Calculated properties

crystal	space group	case	method	calculated band gap [eV]	measured
Sn2MoS6	#148	2D sheet, number of layers: 2	HSE	0.00	-
Ba2Ag2PBi	P-6m2	(11-20) surface, 4.7 Å film	GGA-PBEsol	0.62	-
SnSi2Ge3	#119	(100) surface, 4.1 Å thick hydrogen-passivated film	HSEsol	2.10	-
Sc2O3	R3m	-	GGA-PBE	2.99	Sc2O3 (cubic, Ia-3): band gap 6.0 eV
ZrW2TaSe6S2	#6	-	PBE+D3(BJ)	0.00	-
GaAl2PAs2	Imm2	(010) surface, 12.0 Å film	HSE06@PBE	1.80	-
NiCoFe2	#123	(110) surface, thickness t = 3.4 Å	vdW-DF-C09	0.00	-
rhombohedral bismuth(III) telluride	#166	2D sheet, number of layers: 2	HSE06@PBE	0.98	Bi2Te3 (R-3m): band gap 0.1 eV (film, 2 layers, Scanning tunnelling spectroscopy)
ordered CdSe0.2Te0.8	#160	(010) surface, thickness t = 9.1 Å	r²SCAN	1.84	bulk CdSe0.2Te0.8 (alloy, F-43m): band gap 1.43 eV (photoluminescence)
Cd3ZnTe2Se2	#42	-	HSE	1.34	-
WMoSe4	Pmmn	-	LDA (VWN)	0.86	Mo0.5W0.5Se2 (monolayer, P63/mmc): optical gap 1.63 eV (monolayer, 12 K, photoluminescence)
Mg2Li	#155	(10-10) surface, thickness t = 4.7 Å	GGA-PBE	0.00	-